First-principles data

SrTiO3 (space group P4mm), at 3 GPa | GGA-PBEsol | mean electronic relative permittivity 6.323 | long-wavelength refractive index (mean over directions) 2.515 | birefringence (extraordinary less ordinary index) -0.002; vs experiment: SrTiO3 (Pm-3m) at ambient pressure: electronic permittivity = 5.8 (powder, infrared reflectivity fit); SrTiO3 (cubic, Pm-3m) at ambient pressure: refractive index = 2.409 (at 589 nm, synthetic); SrTiO3 (phase not stated) at ambient pressure: size of the birefringence = 0.0024 (single crystal, fully 18O-substituted, approximate low-temperature maximum, under 1.40 kV/cm along [110], rotating analyzer)
InGa5P6 (space group Cm), -1.5% biaxial strain in the (001) plane | GGA-PBE (remark: doubtful) | mean electronic relative permittivity 10.72 | long-wavelength refractive index (mean over directions) 3.274
rock-salt CsBr (space group Fm-3m) | GGA-PBEsol | mean electronic relative permittivity 2.657 | long-wavelength refractive index (mean over directions) 1.630 | birefringence (extraordinary less ordinary index) 0.000; vs experiment: CsBr (CsCl structure, Pm-3m): electronic permittivity = 2.78 (290 K); CsBr (cubic, Pm-3m): refractive index = 1.6984 (at 589 nm, 298 K)
NaAgCl2 (space group P4/mmm) | GGA-PBE | mean electronic relative permittivity 3.877 | long-wavelength refractive index (mean over directions) 1.969 | birefringence (extraordinary less ordinary index) 0.005
2H-GaP, +1.6% uniaxial strain along [11-20] | GGA-PBEsol (remark: doubtful) | mean electronic relative permittivity 10.46 | long-wavelength refractive index (mean over directions) 3.233; vs experiment: unstrained GaP (F-43m): refractive index = 3.31 (typical value); unstrained GaP (zincblende, F-43m): electronic permittivity = 9.036
3C-SiC, at 5 GPa | GGA-PBE | mean electronic relative permittivity 6.894 | long-wavelength refractive index (mean over directions) 2.626 | birefringence (extraordinary less ordinary index) 0.000; vs experiment: SiC (6-layer polytype, P63mc) at ambient pressure: size of the birefringence = 0.043 (at 589 nm, Thibault's sodium-light value); SiC (zincblende, F-43m) at ambient pressure: electronic permittivity = 6.48; SiC (β, F-43m) at ambient pressure: refractive index = 2.63 (at 589 nm)
In3AlGa2P6 (space group P31m, trigonal), +2% biaxial strain in the (0001) plane, other dimensions held | GGA-PBEsol (remark: doubtful) | mean electronic relative permittivity 10.57 | long-wavelength refractive index (mean over directions) 3.251
K4ZnP2 (space group R-3m), +4.5% biaxial strain in the (0001) plane | r²SCAN (remark: doubtful) | mean electronic relative permittivity 4.282
AlBN2 (space group P3m1, trigonal), -2.4% biaxial strain in the (0001) plane, other dimensions held | GGA-PBE | mean electronic relative permittivity 4.879
AlN (space group F-43m) | GGA-PBE | mean electronic relative permittivity 4.634 | long-wavelength refractive index (mean over directions) 2.153 | birefringence (extraordinary less ordinary index) 0.000; vs experiment: electronic permittivity = 4.2 (zinc blende); AlN (wurtzite, P63mc): refractive index = 2.2 (300 K)
CdZn3Se4 (space group P-43m), on the lattice of CdZn3S4 | GGA-PBEsol | mean electronic relative permittivity 7.342 | long-wavelength refractive index (mean over directions) 2.710 | birefringence (extraordinary less ordinary index) 0.000
tetragonal PbTiO3 (space group P4mm), +1% biaxial strain in the (001) plane | GGA-PBEsol | mean electronic relative permittivity 6.295 | long-wavelength refractive index (mean over directions) 2.509 | birefringence (extraordinary less ordinary index) -0.076; vs experiment: unstrained PbTiO3 (P4mm): electronic permittivity = 7 (300 K); unstrained PbTiO3 (tetragonal, P4mm): refractive index = 2.75 (at 589 nm)
Sc3InN4 (space group Pmmm, orthorhombic) | GGA-PBE (remark: doubtful) | mean electronic relative permittivity 10.46 | long-wavelength refractive index (mean over directions) 3.234
BaScGeH (space group P3m1, trigonal), on the lattice of BaAlGeH | GGA-PBEsol (remark: doubtful) | mean electronic relative permittivity 14.37 | long-wavelength refractive index (mean over directions) 3.790
Y2InGaN4 (space group R3m, rhombohedral) | GGA-PBEsol (remark: doubtful) | mean electronic relative permittivity 10.12 | long-wavelength refractive index (mean over directions) 3.182
hexagonal diamond Si, -0.75% biaxial strain in the (0001) plane | GGA-PBEsol (remark: doubtful) | mean electronic relative permittivity 13.42; vs experiment: unstrained Si (Fd-3m): electronic permittivity = 12.1